Ir3O6(O2) in #14 / DFT (r2SCAN) / G-modulus: 84 GPa / Young's modulus: 214 GPa
Li5Te2Br in Imm2 / DFT (r2SCAN) / density: 3.14 g/cm^3 / energy relative to the most stable decomposition products: 51 meV atom⁻¹ / cohesive energy Ec: 3.00 eV/atom
SiSe2 in P42/nmc / hybrid DFT (HSE06) / calculated minimum direct energy gap: 2.27 eV / calculated SOC-corrected band gap: 1.90 eV [expt.: SiSe2 (phase not stated): band gap = 2.4 eV]
Ti4Al2Bi in I4/mmm / DFT (r2SCAN) / net magnetic moment μ: 0.00 μB/atom
FeAl(PO4)2 in #5 / r2SCAN+U / calculated minimum direct energy gap: 3.39 eV
Li17Zn15N16 in #35 / DFT (r2SCAN) / V/N: 9.6 A^3/atom
hexagonal gallium telluride / hybrid DFT (HSE06) / calculated band gap: 0.89 eV [expt.: GaTe (P63/mmc): smallest direct gap = 1.45 eV (film, optical transmission)]
ScAlHf3MoN6 (131) surface in #5 / DFT (r2SCAN) / surface energy γ: 1.57 J m-2
Y7TiW7SiO32 in #1 / r2SCAN+U / V/N: 12.3 A^3/atom
LaScS3 in Pnma / DFT (r2SCAN) / heat of formation: -2.40 eV/atom
Lu2Te3 in R-3m / r2SCANh / V/N: 34.2 A^3/atom
Dy3Rh4Ge13 in Pm-3n / DFT (r2SCAN) (remark: 4f levels left out) / calculated band gap: 0.00 eV
L12 TiIr3 / DFT (r2SCAN) / heat of formation: -0.79 eV/atom
Ba4Ga2TiTeO12 in #12, ion: Mn4+ / r2SCAN+U, scaled to measurement / E(²E) of Mn⁴⁺ from r2SCAN+U: 1.81 eV
Sr2SF2 in #164 / r2SCAN+rVV10 / G-modulus: 35 GPa / Young's modulus: 89 GPa
Zn4Se3S in P-43m, As on Se's site / the study of a defect (r2SCAN, along one configuration coordinate) / defect electron-phonon coupling strength (Huang-Rhys S): 13.3 / RT width of the acceptor PL band: 0.31 eV
La3SnN in #166 / DFT (r2SCAN) / G-modulus: 34 GPa / Young's modulus: 86 GPa
Sc6Nb3C8 in P1 / DFT (r2SCAN) / G-modulus: 129 GPa / Young's modulus: 307 GPa
Hf7Mo9Si8 in #6 / DFT (r2SCAN) / net magnetic moment μ: 0.00 μB/atom
Cs5BiTaO3 in Cmc21 / r2SCAN+rVV10 / heat of formation: -1.55 eV/atom
RbNiO2 in #12 / r2SCAN+U / calculated minimum direct energy gap: 1.97 eV
Hf3Sn2CN in #11 / DFT (r2SCAN) / density: 11.20 g/cm^3 / cohesive energy Ec: 6.36 eV/atom / DOS(EF): 0.48 per eV per atom
Er3Ru2Ge3 in #63 / DFT (r2SCAN) (remark: 4f moments left out) / net magnetic moment μ: 0.00 μB/atom
Ni2CuSi in P4/mmm / DFT (r2SCAN) / density: 8.01 g/cm^3 / cohesive energy Ec: 4.76 eV/atom / DOS(EF): 0.413 per eV per atom
Li2ZnSiSe4 in Pmn21 / r2SCAN+rVV10 / V/N: 22.3 A^3/atom
ScAl9N10 (11-20) surface in #156 / DFT (r2SCAN) / ionization energy: 5.33 eV
Heusler Co2VSi / DFT (r2SCAN) / V/N: 11.2 A^3/atom
Sn in P6222 / r2SCAN+rVV10 / V/N: 30.9 A^3/atom [expt.: Sn (I41/amd): volume = 27.05 Å³/atom (diffraction)]
Li5Zn2N3 in #160 / DFT (r2SCAN) / density: 3.47 g/cm^3 / energy relative to the most stable decomposition products: 17 meV atom⁻¹ / cohesive energy Ec: 2.96 eV/atom
CaZnAsF in #129 / the study of doping limits (r2SCAN, against HSE06's band edges) / n-type doping limit (E_CBM − EF): 0.86 eV
ZnGa2SnN4 in #31 / DFT (r2SCAN) / G-modulus: 90 GPa / Young's modulus: 229 GPa
HfTiC in #216 / DFT (r2SCAN) / heat of formation: -0.73 eV/atom